Simulation summary

Hg4I7Br (space group P-1, No. 2) | r2SCAN+rVV10 | bulk modulus 15 GPa
Cu2NiO3 (space group Pmmn, No. 59) | r²SCAN | bulk modulus 130 GPa
Pb4TiO6 (space group Cc, No. 9) | r²SCAN | bulk modulus 33 GPa
Zr3PtC (space group Cmcm, No. 63) | r2SCAN+rVV10 | bulk modulus 168 GPa
Zr2Fe3Al (space group P63/mmc) | r2SCAN+rVV10 | bulk modulus 133 GPa
La4ThN5 (space group I4/m) | r²SCAN | bulk modulus 139 GPa
AgMgInSe3 (space group Cm, No. 8) | r2SCAN+rVV10 | bulk modulus 52 GPa
MgZr8 (space group Cmcm, No. 63) | r²SCAN | bulk modulus 88 GPa
Ca4Cd3Pb (space group I4/mmm, No. 139) | r2SCAN+rVV10 | bulk modulus 38 GPa
UFeGa5 (space group P4/mmm, No. 123) | r²SCAN | bulk modulus 94 GPa
A15 Nb3Al (space group Pm-3n) | r2SCAN+rVV10 | bulk modulus 171 GPa [measured: bulk modulus 177 GPa (powder)]
Ni5GaAl2 (space group I4/mmm, No. 139) | r²SCAN | bulk modulus 188 GPa
CaZrNi2As2 (space group P63/mmc, No. 194) | r²SCAN | bulk modulus 109 GPa
Cs2LiSbCl6 (space group Fm-3m, No. 225) | r2SCAN+rVV10 | bulk modulus 26 GPa
silver(I) sulfide (space group Cmcm, No. 63) | r²SCAN | bulk modulus 35 GPa
Cu5O2(PO4)2 (space group P-1) | r2SCAN+U+rVV10 | bulk modulus 96 GPa
ScSnO (space group P4/nmm, No. 129) | r²SCAN | bulk modulus 88 GPa
Sr2GeSe4 (space group Ama2) | r²SCAN | bulk modulus 31 GPa
Mn2Fe3Ga3 (space group Cm) | r²SCAN | bulk modulus 119 GPa
TiFe2Co5 (space group Pbam, No. 55) | r²SCAN | bulk modulus 182 GPa
Ti3SbN (space group Cmcm) | r²SCAN | bulk modulus 152 GPa
InSbSe (space group P-3m1, No. 164) | r2SCAN+rVV10 | bulk modulus 25 GPa
Li3CuMg8In4S16 (space group Cm, No. 8) | r²SCAN | bulk modulus 52 GPa
lanthanum yttrium sulfide (space group P21/m, No. 11) | r²SCAN | bulk modulus 77 GPa